Calculated properties

## orthorhombic AlGaS<sub>2</sub>Se (space group No. 36), (010)-plane biaxial strain: +1.6%
HSE06+D3 results
calculated lowest direct band-gap energy E<sub>dir</sub>: 3.323 eV
hole conductivity effective mass (directional harmonic mean): 0.832 m₀
energy relative to the unstrained structure: 5.229 meV/atom
average in-plane stress (tensile positive): 2.577 GPa

## monoclinic Sn<sub>4</sub>H<sub>8</sub>N<sub>2</sub>S<sub>2</sub> (space group No. 15), (001)-plane biaxial strain: +1%
r2SCAN+rVV10 results
calculated lowest direct band-gap energy E<sub>dir</sub>: 1.989 eV

## rhombohedral CsSbTe<sub>2</sub> (space group No. 160)
vdW-DF2 results
calculated lowest direct band-gap energy E<sub>dir</sub>: 0.931 eV

## CdHgS2 (space group R3m), +0.75% biaxial strain in the (10-10) plane
ωB97X results
calculated lowest direct band-gap energy E<sub>dir</sub>: 5.421 eV

## tetragonal Cs<sub>2</sub>CAs<sub>2</sub> (space group No. 139)
SCAN0 results
calculated lowest direct band-gap energy E<sub>dir</sub>: 2.919 eV
median energy of optical excitations: 5.448 eV

## tetragonal Mg<sub>2</sub>SnSiN<sub>4</sub> (space group No. 121), under uniaxial strain of +1% in the [001] direction
DSH results
calculated lowest direct band-gap energy E<sub>dir</sub>: 3.749 eV
median energy of optical excitations: 9.357 eV

## tetragonal LiCuBi<sub>2</sub>O<sub>2</sub>S<sub>2</sub> (space group No. 115)
HSE06+D3(BJ) results
calculated lowest direct band-gap energy E<sub>dir</sub>: 1.764 eV
hole conductivity effective mass (directional harmonic mean): 0.873 m₀
median energy of optical excitations: 5.804 eV

## monoclinic ferrocene (C<sub>10</sub>H<sub>10</sub>Fe)
GW (G0W0@HSE06) results
calculated lowest direct band-gap energy E<sub>dir</sub>: 5.458 eV

## monoclinic zinc tungstate (space group No. 13), +2% [001] uniaxial strain, lateral dimensions fixed
HSE results
calculated lowest direct band-gap energy E<sub>dir</sub>: 4.465 eV
energy relative to the unstrained structure: 3.709 meV/atom
uniaxial normal stress (compression negative): 5.607 GPa

## orthorhombic In<sub>2</sub>Al<sub>2</sub>AsSb<sub>3</sub> (space group No. 42), in the unit cell of Ga<sub>2</sub>Al<sub>2</sub>AsSb<sub>3</sub>
BEEF-vdW results
calculated lowest direct band-gap energy E<sub>dir</sub>: 0.771 eV

## Ba4Zr3S10 (space group I4/mmm), -1.5% uniaxial strain along [110]
DFT-LDA results
calculated lowest direct band-gap energy E<sub>dir</sub>: 0.502 eV

## tetragonal TlPb<sub>2</sub>F<sub>5</sub> (space group No. 139), in the unit cell of CsPb<sub>2</sub>F<sub>5</sub>
HSE results
calculated lowest direct band-gap energy E<sub>dir</sub>: 4.764 eV

## orthorhombic BaCu<sub>2</sub>Se<sub>2</sub>, biaxially strained by +3% in the (001) plane, cell otherwise fixed
GGA-PBEsol results
calculated lowest direct band-gap energy E<sub>dir</sub>: 0.463 eV
measured: unstrained BaCu2Se2 (Pnma): band gap = 1.63 eV (diffuse reflectance)

## chalcopyrite beryllium silicon nitride
HSE06@PBE results
calculated lowest direct band-gap energy E<sub>dir</sub>: 4.915 eV

## trigonal thallium(I) nitrite (space group No. 152)
GLLB-SC results
calculated lowest direct band-gap energy E<sub>dir</sub>: 3.453 eV

## Ga2Al6N6AsP (space group Cm)
HSE results
calculated lowest direct band-gap energy E<sub>dir</sub>: 0.406 eV